Computed values

Compound & Symmetry & System & Functional & Calculated E_gap [eV] & lab value \\
\hline
CsCl-type AlIr & - & -1.5% uniaxial strain along [001] & r2SCAN & 0.0 & - \\
monoclinic ordered Zn1.5Cd0.5OS & C2, No. 5 & +2% biaxial strain in the (001) plane & HSE06 & 2.1 & - \\
trigonal Zn2VNb3C2 & P3m1, No. 156 & - & HSE06 & 0.0 & - \\
hexagonal In2Ba & P6/mmm, No. 191 & - & LDA & 0.0 & - \\
rhombohedral SnInTe & R-3m, No. 166 & - & HSE06 & 0.3 & - \\
trigonal Zn4Hg2S3Se3 & P3m1, No. 156 & - & DD-r2SCANH & 1.7 & - \\
AgCuIn2Te4 & I-42m & - & HSEsol & 0.6 & - \\
tetragonal Cu2Ti3 & I4/mmm, No. 139 & on the lattice of Zr3Cu2 & HSE06 & 0.0 & - \\
tetragonal ordered MgS0.2Se0.8 & I4/mmm, No. 139 & - & LDA & 1.8 & - \\
InGaAl2N4 & I-4 & -1.5% biaxial strain in the (001) plane & HSE06 & 3.4 & - \\
tetragonal Pd2PtHf & P4/mmm, No. 123 & - & HSE06 & 0.0 & - \\
orthorhombic ZnCuRbSe2 & Cmme, No. 67 & - & HSE06 & 2.8 & - \\
Al4P3Sb & P3m1 & - & HSE06 & 0.9 & - \\
hexagonal Ni3Pd3Ge2Si & P-62m, No. 189 & - & HSE06 & 0.0 & - \\
tetragonal W3TaHf4Si4 & I-42m, No. 121 & -2.25% biaxial strain in the (001) plane, other dimensions held & HISS & 0.0 & - \\
triclinic ScCsGeBr3Cl3 & P1, No. 1 & on the lattice of RbScGeBr3Cl3 & LC-ωPBE & 9.0 & - \\
tetragonal AlCuTe2 & I-42d, No. 122 & at 1.5 GPa & HSE06 & 2.2 & AlCuTe2 (I-42d) at ambient pressure: band gap 2.18 eV (single crystal, 80 K, absorption edge from transmission and reflection) \\
trigonal LiRbGeF6 & P312, No. 149 & - & TASK & 9.3 & - \\
tetragonal PdAgTi4Zr6 & I4/mmm, No. 139 & - & HISS & 0.0 & - \\
Nb3In & Pm-3n & at 12 GPa & HISS & 0.0 & Nb3In (Pm-3n) at ambient pressure: band gap 0 eV (a metal, no gap) \\
orthorhombic AlNbTi & Imm2, No. 44 & - & r2SCAN+SOC & 0.0 & - \\
orthorhombic In2B3P2Sb3 & Imm2, No. 44 & - & HSE06 & 0.0 & - \\
cubic RuTaAs & F-43m, No. 216 & +3% biaxial strain in the (111) plane & PBEsol+DMFT & 0.4 & - \\
rock-salt SrSe & Fm-3m & -3.6% biaxial strain in the (001) plane, other dimensions held & PBEsol & 1.8 & unstrained SrSe (Fm-3m): band gap 3.81 eV (single crystal, optical spectra) \\